Simulation summary

[r2SCAN+rVV10] pyrite-type CdSe₂ (Pa-3, no. 205): static dielectric constant = 15.5
[DFT-r2SCAN] CaTiN₂ (P4/nmm, no. 129): static dielectric constant = 28.3
[DFT-r2SCAN] KZn₂ScTe₄ (C2/m, no. 12): static dielectric constant = 15.1
[r2SCAN+rVV10] NaAlSiO4 (Pca21): static dielectric constant = 5.3; vs experiment: NaAlSiO4 (nepheline, P63): static permittivity 6.82 (natural mineral)
[r2SCAN+rVV10] CsCl-type TlI: static dielectric constant = 40.6; vs experiment: static permittivity 29.6 (cubic, 293 K, at 10 kHz)
[r2SCAN+rVV10] SnIBr (P2₁/c, no. 14): static dielectric constant = 20.4
[r2SCAN+rVV10] BaCl₂ (P-62m, no. 189): static dielectric constant = 9.6; vs experiment: BaCl2 (Pnma): static permittivity 9.81 (298 K)
[r2SCAN+rVV10] K₂Na(BF₄)₃ (P2₁2₁2₁, no. 19): static dielectric constant = 3.6
[r2SCAN+rVV10] LiIn₂Te₃I (Cm, no. 8): static dielectric constant = 9.2
[DFT-r2SCAN] ScAlO₃ (P6₃/mmc, no. 194): static dielectric constant = 15.4
[DFT-r2SCAN] NaCl-type CuCl: static dielectric constant = 74.1; vs experiment: CuCl (F-43m): static permittivity 7.9 (300 K)
[r2SCAN+rVV10] ThCN (C2/m, no. 12): static dielectric constant = 19.0
[DFT-r2SCAN] Na₃NbO₄ (Pmn2₁, no. 31): static dielectric constant = 4.9
[r2SCAN+rVV10] KBF₄ (Cmcm, no. 63): static dielectric constant = 3.8
[r2SCAN+D4] ZnGeClF₃ (Pmn2₁, no. 31): static dielectric constant = 18.6
[r2SCAN+rVV10] cubic K2SiF6 (Fm-3m): static dielectric constant = 4.6